{"formula": "In2GaAlAs2P2", "sg": "P1, No. 1", "case": "v_{Al}^{×} defect (next to 4 P), 32-atom cell", "xc": "r2SCAN meta-GGA", "calculated width of the largest electronic gap close to EF [eV]": 1.067, "calculated HOMO-LUMO gap [eV]": 0.000}
{"formula": "HfZr3O8", "sg": "Amm2", "case": "neutral O vacancy (site 1 of 6), 24-atom cell", "xc": "HSE06@PBE", "calculated width of the largest electronic gap close to EF [eV]": 3.696, "calculated HOMO-LUMO gap [eV]": 2.079}
{"formula": "CsSi (cesium monosilicide)", "sg": "I41/acd, No. 142", "xc": "HSE06 hybrid DFT", "calculated width of the largest electronic gap close to EF [eV]": 1.645, "calculated HOMO-LUMO gap [eV]": 1.645}
{"formula": "Cu2ZnSnS4", "sg": "I-42m", "case": "neutral Sn vacancy, 32-atom cell", "xc": "LAK", "calculated width of the largest electronic gap close to EF [eV]": 0.569, "calculated HOMO-LUMO gap [eV]": 0.000}
{"formula": "MgGeN2 (magnesium germanium nitride)", "sg": "P3m1, No. 156", "case": "O_{i}^{×} defect, under +2% of biaxial strain in the (0001) plane (on the ordered crystal's own axes), 36-atom cell", "xc": "B3LYP", "calculated width of the largest electronic gap close to EF [eV]": 1.850, "calculated HOMO-LUMO gap [eV]": 1.850, "observed": "MgGeN2 (Pna21): band gap = 4.28 eV (film, optical transmittance)"}
{"formula": "Sn3Ge2SiN8", "sg": "Imm2, No. 44", "case": "Al_{Ge} defect, 1 in 4", "xc": "DFT (PBEsol)", "calculated width of the largest electronic gap close to EF [eV]": 1.165, "calculated HOMO-LUMO gap [eV]": 0.000}
{"formula": "GaAlN2", "sg": "R3m, No. 160", "case": "Ga_{Al}^{×} defect, 28-atom cell", "xc": "BLYP", "calculated width of the largest electronic gap close to EF [eV]": 2.785, "calculated HOMO-LUMO gap [eV]": 2.785}
{"formula": "Sn4S7Se", "sg": "Pm, No. 6", "case": "P_{S} defect (site 5 of 5), 7.14% P", "xc": "r²SCAN+rVV10", "calculated width of the largest electronic gap close to EF [eV]": 0.646, "calculated HOMO-LUMO gap [eV]": 0.064}
{"formula": "SnSi3C4", "sg": "P3m1, No. 156", "case": "Ga_{Sn} defect, under -1.5% of biaxial strain in the (0001) plane (on the ordered crystal's own axes), 1 in 4", "xc": "GFN1-xTB (tight binding)", "calculated width of the largest electronic gap close to EF [eV]": 1.677, "calculated HOMO-LUMO gap [eV]": 0.000}
{"formula": "Zr2Rh2BiSb", "sg": "R3m, No. 160", "case": "Se_{Bi} defect, 1 in 4", "xc": "DFT (PBE)", "calculated width of the largest electronic gap close to EF [eV]": 0.868, "calculated HOMO-LUMO gap [eV]": 0.000}
{"formula": "InVC2", "sg": "Cm, No. 8", "case": "under +1.5% of biaxial strain in the (11-20) plane (on the ordered crystal's own axes)", "xc": "rev-vdW-DF2", "remark": "doubtful", "calculated width of the largest electronic gap close to EF [eV]": 0.592, "calculated HOMO-LUMO gap [eV]": 0.592}
{"formula": "LaYNb2O8", "sg": "C2, No. 5", "case": "La_{Nb}^{×} defect (site 2 of 2), 24-atom cell", "xc": "HSE06@PBE", "calculated width of the largest electronic gap close to EF [eV]": 3.059, "calculated HOMO-LUMO gap [eV]": 1.849, "cell spin magnetic moment [μ_B]": 2, "maximum atom-resolved spin moment [μ_B]": 0.292}
{"formula": "KCuZrS3", "sg": "Cmcm, No. 63", "case": "Zn_{Cu} defect, 1 in 6", "xc": "DFT (PBE)", "calculated width of the largest electronic gap close to EF [eV]": 0.805, "calculated HOMO-LUMO gap [eV]": 0.000, "observed": "KCuZrS3 (Cmcm): optical gap = 1.4 eV (at an unstated temperature, by diffuse reflectance, on a powder)"}
{"formula": "GeSi5", "sg": "P3m1, No. 156", "xc": "PBE0@PBE", "calculated width of the largest electronic gap close to EF [eV]": 1.560, "calculated HOMO-LUMO gap [eV]": 1.560}
{"formula": "Sb2STe2", "case": "v_{Sb}^{×} defect (3-fold site) in a sheet, 35-atom cell", "xc": "DFT (PBEsol)", "calculated width of the largest electronic gap close to EF [eV]": 0.895, "calculated HOMO-LUMO gap [eV]": 0.000}
{"formula": "zinc-blende SiGe", "sg": "F-43m, No. 216", "case": "Ge_{Si}^{×} defect, 32-atom cell", "xc": "DFT (PBE)", "calculated width of the largest electronic gap close to EF [eV]": 0.569, "calculated HOMO-LUMO gap [eV]": 0.569, "observed": "Si0.5Ge0.5 (alloy, amorphous): optical gap = 1.43 eV (film, hydrogenated a-Si,Ge:H, about 50 at.% Ge, magnetron sputtered, Tauc plot)"}